Calculated properties

## TeO2 (Fdd2), +1% biaxial strain in the (001) plane
PBE0 results
calculated band gap: 5.02 eV
measured: unstrained TeO2 (amorphous): optical gap = 3.37 eV

## monoclinic Pb₃S₂Se (C2/c), -1.6% equibiaxial strain in (001)
HISS+SOC results
remark: doubtful: the gap is so narrow that the bands may be crossed or inverted
calculated band gap: 0.10 eV

## orthorhombic Bi₂GeO₅ (Cmc2₁), +1.5% equibiaxial strain in (100)
DFT-LDA results
calculated band gap: 2.19 eV
measured: Bi2GeO5 (orthorhombic, Cmc21): optical gap = 3.35 eV (powder, nanostructure, from absorption edge near 370 nm, nanosheet microflowers, UV-vis diffuse reflectance)

## monoclinic BiSbSe₂Te (P2₁/m), P = 1 GPa
HSE06+D3(BJ) results
calculated band gap: 0.62 eV
measured: BiSbSe2Te (alloy, R-3m) at ambient pressure: band gap = 0.26 eV (5 K, onset of infrared transmittance)

## Mn2FeNi (Pmm2), at 6 GPa
hybrid DFT (HSE06) results
calculated band gap: 0.00 eV

## tetragonal LaSrGe₄ (I-4m2)
DFT-LDA results
calculated band gap: 0.00 eV

## zirconium sulfocarbide MAX phase, +3% biaxial strain parallel to (10-10), zero out-of-plane strain
hybrid DFT (HSE06) results
calculated band gap: 0.00 eV
measured: unstrained Zr2CS (211 MAX phase, hexagonal, P63/mmc): band gap = 0 eV (metallic, no gap)

## tetragonal SiGe (P-4m2)
hybrid DFT (HSE06) results
calculated band gap: 0.93 eV
measured: Si0.5Ge0.5 (alloy, amorphous): optical gap = 1.43 eV (film, hydrogenated a-Si,Ge:H, about 50 at.% Ge, magnetron sputtered, Tauc plot)

## tetragonal GaMoTi₂ (P4/mmm)
hybrid DFT (HSE06) results
calculated band gap: 0.00 eV

## monoclinic Ba₂N₂H (C2/c)
MVS results
calculated band gap: 0.00 eV

## orthorhombic NiCoNbSi₂ (F222)
HISS results
calculated band gap: 0.00 eV

## tetragonal AgAuLaGe₂ (I-4m2)
hybrid DFT (HSE06) results
calculated band gap: 0.00 eV

## rhombohedral TlSr₂RbI₆ (R3)
hybrid DFT (HSE06) results
calculated band gap: 4.65 eV

## monoclinic TaRbOBr₄ (C2)
HSE06+D3(BJ) results
calculated band gap: 3.28 eV

## orthorhombic Sn₂F₃I (Cmcm)
DD-PBE0 results
calculated band gap: 3.75 eV

## tetragonal LaVO4 (I41/amd)
mBJ results
calculated band gap: 4.00 eV
measured: LaVO4 (P21/c): optical gap = 3.4 eV (roughly, from a Tauc plot that assumes an indirect gap, at room temperature, by diffuse reflectance, on a polycrystal)